According to PBEsol, the (10-11) surface of Ti3O2 (space group R-3c) (4.2 Å film) has an average nearest-neighbor distance of 1.957 Å, a slab thickness d between the centres of the outermost atoms of 2.984 Å and a shortest interatomic distance of 1.917 Å.
At the PBE level, CdSb-type zinc monoarsenide (010) (11.0 Å film) shows a surface energy of 0.46 J m⁻².
At the PBEsol level, a neutral vacant tantalum site (site 1 of 3) in Ta₂NbC₃ (space group P-6m2, #187) (36-atom cell, from the pure elements) (remark: doubtful) shows a defect formation energy of 4.64 eV.
According to PBE, ZrTiN₂ (11-20) (space group R-3m, #166) (9.4 Å film) has a work function Φ of 2.75 eV.
According to AM05, a neutral vacant manganese site (12-fold site) in Mn₆SnBi (space group P-6m2, #187) (24-atom cell, from the pure elements) (remark: doubtful: it includes the strain energy of another functional's geometry) has a defect formation energy of 0.76 eV.
According to PBEsol, zinc at the silicon position (4-fold site) in CoNiSi₄ (space group R-3m, #166) (1 in 16) has a near-Fermi-level density of states (DOS, window half-width ≈ 0.4 eV) of 0.258 states/eV per atom.
According to PBEsol, SnSi₂ (100) (space group Imma, #74) (4.0 Å film, hydrogen-capped) has an IP of 4.85 eV.
According to LDA, a nanosheet of PbO (lead(II) oxide) (space group P4/nmm, #129) (3 layers) has a theoretical minimum direct energy gap of 1.941 eV. Experiment gives bulk PbO (P4/nmm) a smallest direct gap of 2.84 eV (300 K, optical absorption).